We ran HSE06@PBE on AgNO3 [R-3c] and found that its calculated band gap is 3.23 eV.
We ran HSE06@PBE on NaKO [#216] (P = 10 GPa) and found that its calculated band gap is 3.82 eV.
Experiment gives PdS2 (Pbca) a band gap of 0.7 eV. We ran r2SCAN on PdS2 [#61] and found that its calculated band gap is 0.00 eV.
We ran PBEsol on In3GaZn2O8 [#166] (+2.4% biaxial strain parallel to (0001)) and found that its calculated band gap is 1.26 eV.
We ran GW (G0W0@PBEsol) on InSc3N4 [#65] and found that its calculated band gap is 1.73 eV.
When B3P2As [I-4m2] (+0.5% uniaxial strain along [100]) is calculated with HSE06@PBE, the calculated band gap is 1.79 eV.
When Al2PAs [#160] is calculated with revTPSS, the calculated band gap is 1.38 eV.
We ran PBE+SOC on ZrHfCN [#156] and found that its calculated band gap is 0.00 eV.
When HgCuAgI4 [#16] (+1.6% biaxial strain parallel to (100)) is calculated with GFN1-xTB (tight binding), the calculated band gap is 2.87 eV.
Experiment gives LaLuO3 (Pnma) an optical gap of 5.6 eV (at an unstated temperature, on a single crystal). When LaLuO3 [P3m1] (+0.75% biaxial strain in the (0001) plane) is calculated with HSE06@PBE, the calculated band gap is 6.03 eV.
When GaInAl2O6 [#187] (using the Sc2InGaO6 cell parameters) is calculated with PBEsol, the calculated band gap is 1.34 eV.
As measured, NbB2 (P6/mmm) has a band gap of 0 eV (AlB2 type, a metal, no gap). We ran PBE on AlB2-type NbB2 and found that its calculated band gap is 0.00 eV.